Computed values

osmium tetroxide (No. 15) by BEEF-vdW → enthalpy of formation -1.1 eV/atom; vs lab value: formation enthalpy -394.1 kJ/mol
rocksalt strontium telluride by rVV10 → calculated E_gap 1.7 eV; vs lab value: smallest direct gap 3.6 eV (optical spectroscopy)
YbAs (Fm-3m) by r2SCANh (remark: in its own antiferromagnetic order) → magnetization M 0.0 μ_B/atom
K1 O6 Te2 Y1 (No. 62) by hybrid DFT (HSE06) → cell parameter a 13.744 Å, lattice parameter b 5.994 Å, cell parameter along the c axis 8.839 Å; vs lab value: a = 13.563, b = 5.991, c = 8.56 Å (298 K, diffraction, on the paper's own axes)
As2 In2 Sr1 (No. 194) by DFT (PBE) → atomic volume 29 Å³/atom
KAg2PS4 (I-42m) by RPBE → atomic volume 25 Å³/atom; vs lab value: volume 22.56 Å³/atom (diffraction)
Ce6 S17 Si4 (No. 2) by PBE+D3 → atomic volume 23 Å³/atom; vs lab value: volume 23.41 Å³/atom (diffraction)
orthorhombic dicalcium germanide by r2SCAN-L → cell parameter a 7.636 Å, lattice parameter b 4.807 Å, cell parameter along the c axis 8.978 Å; vs lab value: a = 7.734, b = 4.834, c = 9.069 Å (diffraction, on the paper's own axes)
2H-tin disulfide (No. 164) by HSE06+D3 → enthalpy of formation -0.5 eV/atom; vs lab value: formation enthalpy -167 kJ/mol (298 K)
tetragonal KO2 (I4/mmm) by SCAN → enthalpy of formation -1.0 eV/atom; vs lab value: formation enthalpy -67.6 kcal/mol (298 K)
CaMgSi (Pnma) by r2SCAN+rVV10 → vL 7.11 km/s, transverse sound velocity 4.46 km/s, θ_Debye 515 K
Cd4P2I3 (Pbca) by optB88-vdW → cell parameter a 12.736 Å, lattice parameter b 13.049 Å, cell parameter along the c axis 12.826 Å; vs lab value: a = 12.654, b = 12.89, c = 12.725 Å (diffraction, on the paper's own axes)